## HgSiSb<sub>2</sub> (#160)
PBE+D3(BJ) results
V/N: 29.9 Å³/atom

## ZB gallium arsenide, +0.8% axial strain in the [110] direction
GFN1-xTB (tight binding) results
V/N: 24.2 Å³/atom
experimental value: unstrained GaAs (F-43m): volume = 22.59 Å³/atom (diffraction)

## PtNiGe<sub>2</sub> (#11)
PBE results
V/N: 15.4 Å³/atom

## cubic barium zirconate, biaxially strained by -1.5% in the (001) plane
AM05 results
V/N: 14.4 Å³/atom
experimental value: unstrained BaZrO3 (Pm-3m): volume = 14.73 Å³/atom (diffraction)